First-principles data

When half-Heusler NiSbSc [F-43m] (+1.5% isotropic strain within the (001) plane) is calculated with GW (G₀W₀@PBE), the calculated band-gap energy is 0.54 eV. In the lab, unstrained NiSbSc (F-43m) shows a band gap of 0.38 eV (Arrhenius fit of resistivity).